Li₃PS₄ (I-42m), in the Li₃PSe₄ lattice
functional: PBEsol
lowest zone-centre optic mode frequency (negative when imaginary): 82.80 cm^-1
one-third of the trace of the high-frequency dielectric tensor: 3.978
directionally averaged long-wavelength refractive index: 1.994
linear birefringence (e-ray index minus o-ray index): 0.040

Al₃As₂Sb (Cmc2₁), in the Ga₃As₂Sb lattice
functional: HSE06
theoretical direct band gap: 1.925 eV

ordered TiIn₀.₅Ga₀.₅ (P4/mmm)
functional: MS2
V/N: 17.0 Å³ per atom

Ruddlesden–Popper Sr₃Ti₂O₇ (I4/mmm), under biaxial strain of -1.6% in the (001) plane
functional: revM06
theoretical bandgap: 5.60 eV
experimental value: unstrained Sr3Ti2O7 (I4/mmm): band gap 3.14 eV (powder, UV-visible diffuse reflectance)

Ta₄GaSi (I422)
functional: vdW-DF-cx
remark: doubtful: it includes the strain energy of another functional's geometry
formation energy: -0.39 eV atom⁻¹

cubic Na₃Sb
functional: PBEsol
theoretical direct band gap: 0.506 eV
experimental value: Na3Sb (α, P63/mmc): band gap 1.1 eV

Cd₂BeS₂Te (I-4m2)
functional: r²SCAN
electron effective mass m*: 0.17 m_0

ordered Sn₀.₂₅Si₀.₇₅ (P-4m2), external pressure of 1 GPa
functional: PBEsol+SOC
V/N: 23.0 Å³ per atom

NH4At (Imm2)
functional: HSE06
remark: doubtful: the pseudopotential, basis or grid may have caused an error
theoretical bandgap: 6.97 eV

GeSbF5 (C2/c)
functional: LDA
remark: doubtful: it includes the strain energy of another functional's geometry
formation energy: -2.31 eV atom⁻¹

CaMgTl₂BrCl₅ (P1), external pressure of 4 GPa
functional: HSE06
theoretical direct band gap: 4.408 eV

In₂GeSTe₂ (Fmm2)
functional: r²SCAN
theoretical bandgap: 0.00 eV

LiRuF6 (P312), +2.4% biaxial strain in the (0001) plane
functional: SevenNet-l3i5+D3(BJ) (machine-learned potential)
V/N: 12.5 Å³ per atom

CuAgTe₄O₁₀ (P-1)
functional: MACE-MPA-0+D3(BJ) (machine-learned potential)
formation energy: -1.04 eV atom⁻¹

In₃Ga₂Tl₂P₇ (R3m)
functional: LDA
remark: doubtful: it includes the strain energy of another functional's geometry
formation energy: -0.11 eV atom⁻¹

ordered GeS₀.₅Se₁.₅ (Cm)
functional: rVV10
harmonic average of the effective mass of holes over crystal directions: 1.361 m_0

Xe (P63/mmc), at 3 GPa
functional: rVV10
lowest zone-centre optic mode frequency (negative when imaginary): 40.70 cm^-1

Ni₃NCl₂I (Pm)
functional: r²SCAN
remark: doubtful
largest on-site spin moment: 1.278 μB

LaNi (R-3m)
functional: SCAN
remark: doubtful: it includes the strain energy of another functional's geometry
formation energy: -0.28 eV atom⁻¹
experimental value: LaNi (CrB type, Cmcm): formation enthalpy -49.6 kJ/mol, or -0.257 eV/atom

La₂Ga₂O₂Se₃S (Pmc2₁)
functional: HSE06
Voigt–Reuss–Hill shear modulus: 36.05 GPa
isotropic Young's modulus in the Voigt–Reuss–Hill (VRH) scheme: 93.02 GPa
ω_max(Γ) of the simulation cell: 686.8 cm^-1
alloy formation enthalpy from the Pbcm parent compounds LaGaOS₂ and LaGaOSe₂: 6.689 meV atom⁻¹
Poisson's ratio νH in the Hill approximation: 0.290
longitudinal wave velocity of the polycrystalline aggregate: 4.510 km/s

Ti₂N₂Se (P-3m1)
functional: r²SCAN
ρ_calc: 5.229 g/cm³
mean NN distance: 2.164 Å
cell parameter a: 3.418 Å
lattice constant c: 6.363 Å
average distance from the Ti site to its 4 nearest neighbors: 2.012 Å

LaYO₃ (C2/m)
functional: r²SCAN
remark: doubtful: the cell and its end members may not have kept one structure
alloy formation enthalpy from the P-3m1 parent compounds La₂O₃ and Y₂O₃: 28.33 meV atom⁻¹

Ti2NbAl5 (Pmm2)
functional: PBEsol
Debye temperature from elastic constants: 581.5 K

InGaAl₂P₄ (P-42m), uniaxial ε_[001] = +2.4%, ε⊥ = 0
functional: PBEsol
E_strained − E_unstrained: 4.414 meV atom⁻¹
σ (uniaxial, tension positive): 2.741 GPa